Sc2Ni2O5 (Pbam) / r2SCAN+U / average volume per atom 10.2 Å³/atom
ScBiTe3 (P21/m) / DFT-r2SCAN / average volume per atom 34.8 Å³/atom
TiEuPrO4 (P21) / r2SCAN+U / average volume per atom 14.0 Å³/atom
Al4Si2C5 (R-3m) / r2SCAN+rVV10 / average volume per atom 11.0 Å³/atom
Ti4CrFeC4H2 (P4mm) / DFT-r2SCAN / average volume per atom 9.6 Å³/atom
Tc2LaNaO6 (Pmn21) / DFT-HSE06 / average volume per atom 11.8 Å³/atom
PdScTe3 (P-31c) / r2SCAN+rVV10 / average volume per atom 27.4 Å³/atom
ordered Zr0.5Ti2.5Sb (P-4m2) / DFT-PBEsol / average volume per atom 17.8 Å³/atom
Y2Sc2ZrP3 (P21/c) / DFT-r2SCAN / average volume per atom 20.2 Å³/atom
Au7Sn2C (P-1) / DFT-r2SCAN / average volume per atom 19.1 Å³/atom
ScGaSb2 (R3m) / r2SCAN+rVV10 / average volume per atom 27.6 Å³/atom
AlIn2 (P21/m) / DFT-r2SCAN / average volume per atom 23.1 Å³/atom
kyanite (Al2SiO5) (P-1) / DFT-r2SCAN / average volume per atom 9.2 Å³/atom; vs observed: volume = 9.19 Å³/atom (diffraction)
InAu2LaO4 (Pbcn) / DFT-r2SCAN / average volume per atom 16.9 Å³/atom
Zr4HfC4 (C2/c) / DFT-r2SCAN / average volume per atom 14.4 Å³/atom
Zn4Ta2N (P3m1) / DFT-r2SCAN / average volume per atom 14.0 Å³/atom
AlInNiO4 (Imma) / r2SCAN+U / average volume per atom 10.8 Å³/atom
TiGa2ZnO6 (C2/m) / DFT-r2SCAN / average volume per atom 10.4 Å³/atom
Tc4Ta4Cu6LaO24 (P23) / r2SCAN+U / average volume per atom 11.1 Å³/atom
AlBe2LiO4 (R3m) / DFT-r2SCAN / average volume per atom 7.4 Å³/atom
IrP2O5 (P321) / r2SCAN+rVV10 / average volume per atom 13.3 Å³/atom
W4HfC5 (R-3m) / DFT-r2SCAN / average volume per atom 10.8 Å³/atom
Li4Y3InF16 (P-4) / DFT-r2SCAN / average volume per atom 11.7 Å³/atom
S (P3221) / rev-vdW-DF2 / average volume per atom 23.6 Å³/atom; vs observed: S (Fddd): volume = 25.76 Å³/atom (298 K, diffraction)